Crystal	Space group	System	Theory	Remark	Result	observed
monoclinic ordered Sn0.1Ge0.2Si0.7	Cm, monoclinic	neutral missing Si atom (site 7 of 7), 30-atom host supercell	GGA-PBEsol	doubtful	M_tot per cell 0.220 μB; largest single-site spin moment (m_max) 0.012 μB	-
(0001) C40 niobium disilicide surface	P6422, hexagonal	t_film = 6.6 Å	DFT-LDA	-	computed band gap 0.0 eV	bulk NbSi2 (P6222): band gap = 0 eV (a metal, no gap)
monoclinic Al3Ga4InSb8	Pm, monoclinic	-	PET-OMat-S (machine-learned potential)	-	polycrystalline shear modulus in the Voigt-Reuss-Hill approximation 26.43 GPa; polycrystalline Young's modulus (Hill) 66.06 GPa; maximum zone-centre vibrational frequency of the computational cell 308.1 1/cm	-
(001) monoclinic zinc tantalate surface	C2, monoclinic	t_film = 17.5 Å	GGA-PBE	doubtful: it includes the strain energy of another functional's geometry	specific surface energy 1.0 J m-2	-
MgAl2N2	R-3m	(11-20) surface, 9.1 Å film	GGA-PBE	-	E_vac − E_CBM 3.2 eV	-
rhombohedral magnesium metagermanate	R32, rhombohedral	-	GGA-PBEsol	-	atomic volume 10 Å^3/atom	MgGeO3 (C2/c): volume = 10.88 Å³/atom (293 K, diffraction)
AlGaBN3	Pm	-	PET-OMat-S (machine-learned potential)	-	ΔH_mix relative to AlB2N3 (P3m1) and AlGa2N3 (P3m1) 99.84 meV per atom	-
rhombohedral ordered Sc0.5In0.5N	R-3m, rhombohedral	neutral missing Sc atom, 28-atom host supercell	GGA-PBE	-	computed maximum gap around the Fermi energy 2.088 eV; computed electronic gap between occupied and empty levels 0.000 eV	-
monoclinic ordered Sn0.3Ge0.3Si0.4	Cm, monoclinic	neutral missing Ge atom (next to 1 Ge and 3 Sn), vs. pure elements, 30 atoms/cell	GGA-PBE	doubtful	ΔEf 1.2 eV	-
(11-20) trigonal BeS3Zn2 surface	P3m1, trigonal	t_film = 5.5 Å	GGA-PBEsol	-	ionization energy 6.2 eV	-
tetragonal sodium bismuth sulfide	I41/amd, tetragonal	-	r²SCAN	-	atomic volume 23 Å^3/atom	-
trigonal Al6As5P	P31m, trigonal	-	SCAN	doubtful: it includes the strain energy of another functional's geometry	E_f -0.6 eV atom⁻¹	-
(111) cubic CoCu2 surface	Fm-3m, cubic	t_film = 6.4 Å	GGA-PBEsol	doubtful: it includes the strain energy of another functional's geometry	specific surface energy 1.1 J m-2	-
rhombohedral InN2Y	R-3m, rhombohedral	neutral missing Y atom, vs. pure elements, 28 atoms/cell	GGA-PBEsol	-	ΔEf 8.6 eV	-
Si	I41/amd	neutral Si vacancy, under -0.8% of biaxial strain in the (001) plane, 32-atom cell	GGA-PBEsol	-	average outward displacement of the defect's nearest neighbors -0.342 Å; max. displacement of host atoms 0.484 Å	-
trigonal CdMgSSe	P3m1, trigonal	-	revPBE	-	computed Eg (direct) 1.876 eV	-
ZnSiCS	R3m	-	PBE+D3(BJ)	without LO-TO splitting	highest optical phonon frequency at Γ 877 1/cm	-
(010) monoclinic lithium zinc germanate surface	C2/m, monoclinic	t_film = 7.3 Å	PBE+D3	-	computed band gap 2.4 eV	-
orthorhombic Ge2MoSi2W	Cmmm, orthorhombic	-	r²SCAN	-	a 4.625 Å; b lattice parameter 7.999 Å; lattice parameter c 4.614 Å	-
(10-10) trigonal GaN3Sc2 surface	P-3m1, trigonal	t_film = 5.4 Å	GGA-PBEsol	-	E_vac − E_CBM 3.3 eV	-
monoclinic MnO4V	P21/c, monoclinic	-	GGA-PBE	-	minimum interatomic distance 1.878 Å	-
tetragonal AgLiO	P-42m, tetragonal	neutral Li-on-Ag antisite defect, 24-atom host supercell	GGA-PBE	-	average outward displacement of the defect's nearest neighbors -0.265 Å; max. displacement of host atoms 0.303 Å	-
PbSiGe2	Pmn21	(100) surface, 10.5 Å film	GGA-PBE	-	mean nearest-neighbor separation 2.510 Å; film thickness (nucleus to nucleus) 9.508 Å; minimum interatomic distance 2.403 Å	-
Be2Ir4GaAl	R-3m	Ge substituting for Al, 1 in 4	TPSS	doubtful: the average over energy may be far from the value at the Fermi level itself, and can even change the other way	average DOS within approximately ±0.4 eV of the Fermi level 0.230 states/eV per atom	-
monoclinic ordered Mg0.75Zn0.25F2	C2/m, monoclinic	-	mBJ	-	computed maximum gap around the Fermi energy 8.751 eV; computed electronic gap between occupied and empty levels 8.751 eV	-
hexagonal C2SiTi	P63mc, hexagonal	-	GGA-PBE	-	C33 354.4 GPa; C44 39.18 GPa; ν (Hill average) 0.316; speed of sound (longitudinal, polycrystalline) 8.940 km s⁻¹; transverse sound velocity vt of the polycrystalline aggregate 4.639 km s⁻¹; Debye temperature from elastic wave velocities 678.5 K	-
(11-20) rhombohedral Al3As4B surface	R3m, rhombohedral	t_film = 9.6 Å	DFT-LDA	-	computed Eg (direct) 0.645 eV	-
(001) Zintl phase sodium thallide surface	-	t_film = 17.3 Å	r2SCAN+SOC	-	computed band gap 0.0 eV	-
InGaAsSb	Pmm2	-	revPBE+D3(BJ)	-	atomic volume 28 Å^3/atom	-
rhombohedral CuNbO3	R-3c, rhombohedral	-	r²SCAN	-	a 5.184 Å; lattice parameter c 14.22 Å; crystal density 6.156 g/cm³; mean nearest-neighbor separation 1.983 Å; Cu–neighbour distance averaged over the 3 closest atoms 1.978 Å	-
Ge2Si5	Cm	neutral Ge vacancy (site 3 of 4), 42-atom cell	GGA-PBE	-	average outward displacement of the defect's nearest neighbors -0.335 Å; max. displacement of host atoms 0.392 Å	-
3C-silicon carbide	-	-	rSCAN	-	polycrystalline shear modulus in the Voigt-Reuss-Hill approximation 205.8 GPa; polycrystalline Young's modulus (Hill) 474.6 GPa; alloy formation energy referenced to the Fd-3m phases of silicon and carbon -356.2 meV per atom; ν (Hill average) 0.153; speed of sound (longitudinal, polycrystalline) 12.45 km s⁻¹; transverse sound velocity vt of the polycrystalline aggregate 7.973 km s⁻¹	shear modulus = 192 GPa (zinc blende (3C, beta), quoted earlier experiment), Young's modulus = 480 GPa (β, zincblende), Poisson's ratio = 0.2 (chemical vapour deposited), longitudinal speed of sound = 11.2 km/s (cubic); SiC (P63mc): transverse speed of sound = 7.64 km/s (ceramic, pressureless sintered Enhanced Hexoloy, residual porosity, density 3.156 g/cm3, ultrasonic)